AgInI2 (space group I4/mcm), interstitial H | r2SCAN+rVV10, against HSE06's band edges | depth of the donor charge transition level from the CBM: 0.57 eV | acceptor charge transition level referenced to the VBM: 0.51 eV | deepest defect energy level (above the VBM or below the CBM, whichever is closer): 0.51 eV
GaOF (space group Pmmn, orthorhombic) | HSE06 hybrid DFT | theoretical band gap: 5.0 eV
ReAlSi (space group I4mm, tetragonal), (110) face | r2SCAN meta-GGA | WF: 4.4 eV
Cs4AuI3 (space group P4/mmm, tetragonal) | HSE06 hybrid DFT | theoretical smallest valence-to-conduction band separation at the same k-point: 3.62 eV
MoO3 (space group R-3) | r2SCAN+U | atomic volume: 13 Å³ per atom [lab value: MoO3 (Pnma): volume 12.69 Å³/atom (diffraction)]
GeSi11C12 (space group P31m, trigonal) | HSE06+D3 | atomic volume: 10 Å³ per atom
TaRhGe (space group Pnma, orthorhombic) | r2SCAN meta-GGA | E_f: -0.6 eV per atom
AcAl2 (space group Imma, orthorhombic), (011) face | r2SCAN meta-GGA | E_surf: 0.7 J/m^2